DFT results

Calculations on Cd₅Be₃S₇Te (Cm) (-1% uniaxial strain along [010]) with hybrid DFT (HSE06) yield a calculated smallest direct gap of 2.302 eV, an energy relative to the unstrained cell of 0.559 meV/atom and a uniaxial stress, positive in tension of -0.728 GPa.
With DFT (LDA), we obtain for Pb2Cd2SSe3 (Cm) a calculated smallest direct gap of 0.766 eV.
Calculations on PtSn₃S₆Se₂ (C2) with DFT (LDA) yield a calculated smallest direct gap of 0.718 eV.
Calculations on Li2CuTaS4 (Pc) with LC-ωPBE yield a calculated smallest direct gap of 7.757 eV.
Calculations on SrNiS₂O (Cmcm) with HISS+SOC (remark: doubtful: it relaxed to a cell whose proportions differ from the given one's by over 8%) yield a calculated smallest direct gap of 1.908 eV.
Calculations on Ge₃SeS₅ (R3) with HSE06+D3(BJ) yield a calculated smallest direct gap of 1.527 eV.
With DD-r²SCANH, we obtain for Mg₆GeO₈ (Fm3̄m) (-0.8% biaxial strain in the (001) plane) a calculated smallest direct gap of 8.105 eV.
Calculations on fergusonite LuNbO₄ (on the lattice of DyNbO4) with hybrid DFT (HSE06) yield a calculated smallest direct gap of 5.379 eV and a hole mass (harmonic mean over directions) of 1.676 m_e.
With GLLB-SC, we obtain for CdHgZn₂S₄ (cadmium mercury zinc sulfide) (I4̄2m) (on the lattice of MgHgZn2S4) a calculated smallest direct gap of 2.132 eV.
Calculations on Ba₂SrCl₆ (barium strontium chloride) (P6̄2m) (on the lattice of Ba2SrBr6) with AM05 yield a calculated smallest direct gap of 4.327 eV.
Calculations on MgAl₂GeO₆ (R3̄) with DFT (PBEsol) yield a calculated smallest direct gap of 4.728 eV.
Calculations on ScZn₂SbO₆ (R3) with optB88-vdW yield a calculated smallest direct gap of 2.220 eV.
With HSEsol, we obtain for SrCaTe₄ (strontium calcium telluride) (P4/nbm) (+1.6% uniaxial strain along [110], other dimensions held) a calculated smallest direct gap of 1.685 eV.
Calculations on Hg₂Zn₂SeTe₃ (P3m1) with hybrid DFT (HSE06) yield a calculated smallest direct gap of 0.348 eV.
Calculations on 4H-SiC (started as P63mc) with GFN1-xTB (tight binding) yield a calculated smallest direct gap of 3.118 eV. In experiments on SiC (3C, F-43m), the smallest direct gap is 5.8 eV (X5v-X1c critical point transition, assigned with band calculation, reflectivity).
Calculations on C₂H₈MgN₂O₄S₂ (P2₁/c) (at 4 GPa) with HSE06+D3 yield a calculated smallest direct gap of 5.345 eV.
Calculations on Al5Ga2P6As (R3m) (at 2 GPa) with SCAN+rVV10 yield a calculated smallest direct gap of 2.198 eV.
With GW (G0W0@HSE06), we obtain for Al₃B₃N₃SbP₂ (P31m) (+0.75% biaxial strain in the (0001) plane) a calculated smallest direct gap of 1.752 eV and a median energy of the optical transitions of 6.931 eV.
Calculations on Lu₂InGaC₂O₂ (P3m1) with DFT (r2SCAN) yield a calculated smallest direct gap of 1.401 eV.
With HSE06+D3, we obtain for C₁₄H₁₈Ag₂Cl₄N₂ (C2/m) a calculated smallest direct gap of 1.733 eV.
With r²SCAN0, we obtain for B6P2AsSb3 (P3m1) a calculated smallest direct gap of 2.004 eV.
Calculations on Ca₂WSeO₈ (P2/c) (+1.5% uniaxial strain along [100]) with r²SCAN+rVV10 yield a calculated smallest direct gap of 4.578 eV.
With DFT (r2SCAN), we obtain for alpha-Zn₂V₂O₇ (at 3 GPa) a calculated smallest direct gap of 2.751 eV.
Calculations on SrAsH (R3m) (-1.5% biaxial strain in the (0001) plane) with r²SCAN-L yield a calculated smallest direct gap of 1.762 eV.
With DFT (PBEsol), we obtain for NaSbS₂ (C2/m) (+1.5% biaxial strain in the (001) plane) a calculated smallest direct gap of 0.192 eV. As measured, NaSbS2 (alloy, Fm-3m) has a smallest direct gap of 2.0 eV (film, optical absorption).
Calculations on Hf₃TiO₈ (hafnium titanium oxide) (P4̄m2) with DFT (PBEsol) yield a calculated smallest direct gap of 2.324 eV.
Calculations on C₂H₆Mg (P2₁/c) (on the lattice of C2H6Zn) with evGW0@r²SCAN yield a calculated smallest direct gap of 5.182 eV.
With hybrid DFT (HSE06), we obtain for Al₆BAs₇ (R3m) a calculated smallest direct gap of 1.136 eV.
With MN12-SX, we obtain for 2H-WTe₂ (+1.5% uniaxial strain along [11-20], other dimensions held) a calculated smallest direct gap of 1.264 eV and a median energy of the optical transitions of 3.924 eV.
Calculations on KLiTlP (potassium lithium thallium phosphide) (R3m) with DFT (LDA) yield a calculated smallest direct gap of 1.018 eV.
Calculations on Zn₃Al₂Se₆ (zinc aluminum selenide) (R3) with GW (G0W0@r²SCAN) yield a calculated smallest direct gap of 3.233 eV.
Calculations on intermetallic TiRuAl₂ (F4̄3m) (+2.25% biaxial strain in the (111) plane, other dimensions held) with hybrid DFT (HSE06) yield a calculated smallest direct gap of 0.771 eV, a hole mass (harmonic mean over directions) of 0.519 m_e, an energy relative to the unstrained cell of 17.44 meV/atom and a mean in-plane stress, positive in tension of 8.896 GPa.